When a vacant aluminum site (Va_{Al}) in AlInCu2Se4 (I-42m) (defect formation energy minimized over growth conditions) is calculated with r2SCAN with HSE06 band edges (remark: further charges may be stable), the ΔE_f(q = -3) with the Fermi energy at the VBM is 3.98 eV.
When S and Sn on each other's sites in 2H-SnS2 (P-3m1) (charge: 0) is calculated with r2SCAN+rVV10, the formation energy of a pair of neighbouring anti-site defects is 4.47 eV.
When Ga on Al's site next to interstitial H in alpha-Al2O3 (R-3c) is calculated with HSE06 (remark: Ga_Al–H_i(-3) has rearranged away from the named sites; some electrons of Ga_Al–H_i(-3) may be the host's own), the net magnetic moment of the defect with charge -3 is 0 μ_B.
When a half-Heusler RhScTe(111) slab (terminated by Te over Rh, from the bulk band edges) is calculated with r²SCAN, the electron affinity χ is 4.12 eV.
We ran r²SCAN on the (001) surface of SrMnRhGe2 (I-4m2) (ending in Sr over Ge and, on the other side, ending in Ge over MnRh) and found that its mean surface excess energy per unit area is 1.12 J m-2 and its average tensile surface stress (τ_11 + τ_22)/2 is 0.6 N/m.
When GdBrF2 (R-3m) is calculated with HSE06, the theoretical E_g (1L) is 6.17 eV.
When an interstitial hydrogen atom (H_{i}) in IrPS (P2_13) (defect formation energy minimized over growth conditions) is calculated with r2SCAN with HSE06 band edges, the formation energy ΔE_f with the Fermi level at the center of the bandgap is 1.97 eV.
When Mg vacancy in SrMgSbF (P4/nmm) is calculated with HSE06 (remark: further charges may be stable), the (+2/0) defect level above the top of the valence band is 0.20 eV, the (+2/0) defect level below the bottom of the conduction band is 1.48 eV, the (0/-2) defect level above the top of the valence band is 0.41 eV and the (0/-2) defect level below the bottom of the conduction band is 1.27 eV.
When an electron trapped by its own lattice distortion in epsilon-Bi2O3 (Pccn) is calculated with r²SCAN (remark: no self-trapped carrier was found), the stabilisation energy of the self-trapped state is 0.00 eV.
We ran r2SCAN+rVV10 with HSE06 band edges on a dysprosium-on-rubidium antisite defect (Dy_{Rb}) in DyRbS2 (R-3m) (defect formation energy minimized over growth conditions) (remark: further charges may be stable) and found that its ΔE_f(q = +2) with the Fermi energy at the VBM is -3.41 eV and its ΔE_f(q = +1) with the Fermi energy at the VBM is -0.72 eV.
When a Sn3Ba5(001) slab (I4/mcm) (terminated by 2 Ba over BaSn2) is calculated with r²SCAN, the electron work function is 2.55 eV.
When a tantalum-on-gallium antisite defect (Ta_{Ga}) in TaGaSrO5 (C2/c) (defect formation energy minimized over growth conditions) is calculated with r2SCAN with HSE06 band edges (remark: further charges may be stable), the ΔE_f(q = +2) with the Fermi energy at the VBM is -5.97 eV, the ΔE_f(q = +1) with the Fermi energy at the VBM is -1.58 eV and the ΔE_f(q = 0) with the Fermi energy at the VBM is 3.11 eV.
When a titanium–nitrogen defect pair (Ti_{In}–N_{O}) in cubic In2O3 is calculated with r²SCAN (remark: N_O–Ti_In(+5) may not be converged), the (+5/+3) defect level above the top of the valence band is -0.37 eV.
When a V6SiSb(100) slab (Pm-3) (terminated by V2Sb over V and, on the other side, terminated by V over V2Si) is calculated with r²SCAN, the mean surface excess energy per unit area is 2.25 J m-2 and the average tensile surface stress (τ_11 + τ_22)/2 is 3.1 N/m.
We ran HSE06 on a fluorine-for-selenium substitution (F_{Se}) in α-Cu2BaSe2 (4c site (0.34, 0.25, 0.46)) and found that its (+1/-1) defect level above the top of the valence band is 1.45 eV and its (+1/-1) defect level below the bottom of the conduction band is 0.24 eV.
When a BeS(100) slab (P4_2/mnm) (terminated by Be over S) is calculated with r²SCAN, the surface energy σ is 0.43 J m-2.
When a Ru3Ca2O8(110) slab (C2/m) (terminated by O over O and Ca, from the bulk band edges) is calculated with r²SCAN, the VBM depth below vacuum is 4.51 eV.
We ran DD-RSH-CAM on Li on Mg's site in MgB2C2 (Cmce) (site 8f at 0 0.22 0.49) and found that its (0/-1) defect level above the top of the valence band is 0.06 eV and its (0/-1) defect level below the bottom of the conduction band is 1.92 eV.
When a Ga2SrO4(010) slab (Ama2) (terminated by Sr2O2 over Ga2O2 and, on the other side, terminated by Ga2O2 over O) is calculated with r²SCAN, the mean surface excess energy per unit area is 1.16 J m-2, the filled surface-state position with respect to the VB maximum is 0.70 eV and the average tensile surface stress (τ_11 + τ_22)/2 is -0.6 N/m.
We ran HSE06 on a LN-type TiZnO3(11-20) slab (terminated by 2 O over O, from the bulk band edges) and found that its VBM depth below vacuum is 8.14 eV.
We ran r²SCAN on the (110) surface of Cu2GaBSe4 (I-4) (ending in Se over CuGa and, on the other side, ending in CuBSe2 over Se) and found that its mean surface excess energy per unit area is 0.37 J m-2, its lowest empty surface level below the bottom of the conduction band is 0.25 eV and its average tensile surface stress (τ_11 + τ_22)/2 is 0.8 N/m.
We ran r2SCAN+rVV10 on a Bi2Th(100) slab (P4/nmm) (terminated by a half-occupied layer of Bi2Th over Bi2Th) and found that its shift of the outer Th atoms toward the vacuum, relative to the slab midplane is -0.43 Å and its shift of the outer Bi atoms toward the vacuum, relative to the slab midplane is 0.00 Å.
We ran DD-RSH-CAM on an indium-on-bismuth antisite defect (In_{Bi}) in In5Bi3S12 (C2/m) (4i Wyckoff site with reduced coordinates (0.45, 0, 0.29)) (remark: further charges may be stable) and found that its (0/-2) defect level above the top of the valence band is 1.79 eV and its (0/-2) defect level below the bottom of the conduction band is 0.44 eV.
Experiment gives PbO (P4/nmm) a volume of 19.84 Å³/atom (diffraction). We ran r2SCAN+rVV10 on PbO (P63mc) and found that its atomic volume is 20.9 Å^3/atom.